DFT results

[DFT (PBEsol)] Sc2YGa2N5 [R3m, No. 160]: me* = 0.41 m0
[MACE-MPA-0+D3(BJ) (machine-learned potential)] ordered Ba0.5Ca0.5TiO3 [Imm2, No. 44]: softest optical mode frequency at q = 0 (negative if unstable) = -79.53 cm^-1
[DFT (PBE)] A15 Cr3Ir (remark: doubtful): softest optical mode frequency at q = 0 (negative if unstable) = 94.79 cm^-1
[DFT (PBE)] ilmenite-type potassium metaantimonate: average volume per atom = 16.1 Å^3/atom; vs measured: volume = 15.11 Å³/atom (diffraction)
[DFT-LDA] Cd2HgF6 [P-3m1]: me* = 0.35 m0
[DFT (PBEsol)] HfWZr2Si4 [Pm, No. 6]: mass density = 8.425 g/cm^3, mean nearest-neighbor separation = 2.542 Å, unit-cell parameter a = 5.139 Å, lattice parameter b = 3.771 Å, length of lattice vector c = 6.685 Å, angle β between the conventional lattice vectors a and c = 91.12 °
[HSEsol] fluorite-type magnesium difluoride: computed direct gap Eg,dir = 8.901 eV; vs measured: MgF2 (P42/mnm): band gap = 12.0 eV
[DFT (PBEsol)] CsAg3O2 [P-3m1, No. 164]: computed bandgap = 1.38 eV
[DFT (PBEsol)] rhombohedral B13C2, -0.75% isotropic strain within the (10-10) plane: density of electronic states g(E) within roughly 0.4 eV on either side of the Fermi level = 0.201 states/eV per atom
[DFT (PBEsol)] wurtzite zinc monoselenide [P63mc, No. 186]: mass density = 5.368 g/cm^3, mean nearest-neighbor separation = 2.438 Å, unit-cell parameter a = 3.974 Å, length of lattice vector c = 6.530 Å, mean bond length between the Se site and its 4 nearest neighbours = 2.439 Å; vs measured: density = 5.26 g/cm³ (wurtzite, 300 K), a = 4.003, c = 6.54 Å (single crystal)
[DFT (PBEsol)] ordered MoS0.5Se1.5, 2D form (remark: doubtful): E_vac − E_VBM = 5.33 eV
[DFT (PBEsol)] Nb4CN3 [Cmm2]: density of electronic states g(E) within roughly 0.4 eV on either side of the Fermi level = 0.339 states/eV per atom